Formula	Symmetry	System	Theory	Mean atomic volume [Å³ per atom]	lab value
PbSn(BF4)F3	P1	-	r2SCAN	15.8	-
Li2IrAl	#216	-	PBE	13.4	-
In2NbMoS4	#187	-	rev-vdW-DF2	21.0	-
MgGaCl3	#62	-	r2SCAN	24.5	-
La3Tl5	#63	-	r²SCAN+rVV10	29.6	-
rambergite (manganese monosulfide)	-	-	r²SCAN+rVV10	21.1	MnS (F-43m): volume 21.95 Å³/atom (diffraction)
SrNiCo2O6	#162	-	r²SCAN+U	12.0	-
ZrTi2S6	P-31m	-	r²SCAN+rVV10	20.5	-
LaHCl	#166	-	r²SCAN+rVV10	22.2	-
W4Tc	#87	-	PBE	15.8	-
MgHf2Mo	#225	-	PBEsol	18.8	-
CaCd2	P63/mmc	-	r2SCAN	24.9	-
YIrGe	#62	-	r2SCAN	18.7	-
Sn2SeS	#160	-	r2SCAN	26.7	-
1T-silicon ditelluride	-	-	r²SCAN+D4	28.1	-
Bi2InSe4Cl	#160	-	r²SCAN+rVV10	28.1	-
KSnSiH	#156	-	r2SCAN	24.2	-
NaLiZrF6	#162	-	r2SCAN	12.3	-
CsHgBrCl2	#127	spin-restricted	r²SCAN+rVV10	31.8	-
Ca5Sn2As6	#55	spin-restricted	r2SCAN	25.8	-
RbBrF	I4/mmm	-	r²SCAN+rVV10	25.9	-
Bi2CoAlO6	#146	-	r²SCAN+U	11.1	-
RbB2F7	#1	-	r2SCAN	14.9	-
SmRh	#221	-	r2SCAN	21.1	volume 20.78 Å³/atom (diffraction)